First-principles data

With r2SCAN, we obtain for Ca3La2Ag3TiF18 (P1, #1) an atomic volume of 13.1 A^3/atom. With LDA, we obtain for LaPt3S4 (Pm-3n, #223) an atomic volume of 18.1 A^3/atom. Calculations on Ta2NbS6 (Cmcm, #63) with r2SCAN yield an atomic volume of 20.5 A^3/atom. Calculations on Sc2GeTe4 (C2/m, #12) with PBEsol yield an atomic volume of 28.6 A^3/atom. Calculations on Nb4MoSb4 (I4/m, #87) with r2SCAN yield an atomic volume of 21.2 A^3/atom. Calculations on TcZn8Si7Sb16 (I-4, #82) with PBEsol yield an atomic volume of 27.0 A^3/atom. With PBE0, we obtain for SrCrHf7O16 (P1, #1) an atomic volume of 12.5 A^3/atom. With r2SCAN, we obtain for NaHgPO4 (Cmcm, #63) an atomic volume of 12.7 A^3/atom. When PtS2 (P-3m1) is measured, the volume is 18.26 Å³/atom (diffraction). Calculations on 1T-PtS2 (P-3m1) with r2SCAN+rVV10 yield an atomic volume of 18.7 A^3/atom. Measurements on AgNbO3 (Pbcm) find a volume of 12.15 Å³/atom (292 K, diffraction). With r2SCAN, we obtain for silver niobate (AgNbO3) (Cmcm, #63) an atomic volume of 12.1 A^3/atom. In experiments on MgTa2O6 (P42/mnm), the volume is 11.38 Å³/atom (diffraction). Calculations on trirutile-type magnesium tantalate (NM calculation) with r2SCAN yield an atomic volume of 11.4 A^3/atom. Calculations on Zr6Ti4Al3Sb3 (P-62m, #189) with r2SCAN yield an atomic volume of 19.9 A^3/atom. Calculations on Ge4As2Te7 (R-3m) with r2SCAN+D4 yield an atomic volume of 27.2 A^3/atom. Experiment gives Sr (Fm-3m) a volume of 56.32 Å³/atom (diffraction). With r2SCAN+rVV10, we obtain for fcc strontium an atomic volume of 56.2 A^3/atom. As measured, KAg2AsO4 (I-42m) has a volume of 15.42 Å³/atom (293 K, diffraction). Calculations on KAg2AsO4 (I-42m, #121) with r2SCAN+rVV10 yield an atomic volume of 14.9 A^3/atom. With r2SCAN, we obtain for La2NiSnO6 (P21/c, #14) an atomic volume of 12.9 A^3/atom. Calculations on TiCo5 (Cmmm) with r2SCAN yield an atomic volume of 11.4 A^3/atom. Experiment gives ZrSiO4 (I41/amd) a volume of 10.95 Å³/atom (diffraction). Calculations on zircon-type ZrSiO4 with r2SCAN yield an atomic volume of 10.9 A^3/atom. Calculations on ScPd2Sb (Fm-3m) with r2SCAN yield an atomic volume of 17.7 A^3/atom. Calculations on BiSiTe3 (R-3, #148) with HSE06+D3 yield an atomic volume of 31.1 A^3/atom. Calculations on ScCuIn2 (Cmcm) with r2SCAN yield an atomic volume of 19.7 A^3/atom. Calculations on TiNbN2 (P4/mmm) with r2SCAN+rVV10 yield an atomic volume of 10.1 A^3/atom. In experiments on RbAg3Te2 (C2/m), the volume is 28.47 Å³/atom (diffraction). With r2SCAN+rVV10, we obtain for RbAg3Te2 (P-1) (no spin) an atomic volume of 28.1 A^3/atom. With r2SCAN+rVV10, we obtain for Ru11IrO48 (C2, #5) an atomic volume of 14.4 A^3/atom.